How well do first-principles methods describe Tl4Bi2S5 (Pnma)?

Volume. Calculations give 27.2 Å³/atom with r²SCAN+rVV10. Experiment gives 27.10 Å³/atom (diffraction).